Computed values

We ran AM05 on HfO2 (P42/nmc) and found that its volume is 10.9 Å³/atom. When HfO2 (P21/c) is measured, the volume is 11.53 Å³/atom (diffraction).
We ran BKS (force field) on SiO2 (C2/m) and found that its volume is 8.7 Å³/atom. Measurements on SiO2 (P3221) find a volume of 12.55 Å³/atom (diffraction).
We ran MACE-MPA-0 (machine-learned potential) on HfZrCN (#10) (-0.5% uniaxial strain along [001]) and found that its volume is 12.2 Å³/atom.
When Al2NP (#156) is calculated with DFT (r2SCAN), the volume is 15.0 Å³/atom.
We ran PET-MAD-S 1.6 (machine-learned potential) on Ag3Zn3Sn2 (#25) (remark: doubtful: it relaxed to a cell whose proportions differ from the given one's by over 8%) and found that its volume is 18.4 Å³/atom.
When HfTi2VSi4 (#47) is calculated with DFT (r2SCAN), the volume is 14.8 Å³/atom.
We ran DFT (r2SCAN) on Cu (Fm-3m) and found that its volume is 11.6 Å³/atom. As measured, it has a volume of 11.50 Å³/atom (diffraction).
When IrCoNi2Si4 (#6) is calculated with DFT (PBEsol), the volume is 12.4 Å³/atom.
We ran EAM (force field) on L11 CoPt (at 12 GPa) and found that its volume is 12.3 Å³/atom. Measurements on CoPt (P4/mmm) at ambient pressure find a volume of 13.34 Å³/atom (diffraction).
When YSc2Al3N6 (#5) is calculated with DFT (PBEsol), the volume is 10.4 Å³/atom.
We ran DFT (r2SCAN) on Ag2BiSb (#187) and found that its volume is 24.7 Å³/atom.
We ran DFT (PBE) on LiCdB2 (#187) (at 6 GPa) and found that its volume is 11.7 Å³/atom.
When ordered Hf0.5Ti0.5O2 (#4) (-0.8% biaxial strain in the (001) plane) is calculated with PET-OMat-S (machine-learned potential), the volume is 10.7 Å³/atom.
When AuCu2Ti (#216) is calculated with EAM (force field), the volume is 15.0 Å³/atom.
When SnO (P63mc) is calculated with rev-vdW-DF2, the volume is 20.1 Å³/atom. As measured, SnO (P4/nmm) has a volume of 18.13 Å³/atom (296 K, diffraction).
When CuNiSe2 (#156) (-1% biaxial strain in the (0001) plane) is calculated with PET-OMat-S (machine-learned potential), the volume is 18.6 Å³/atom.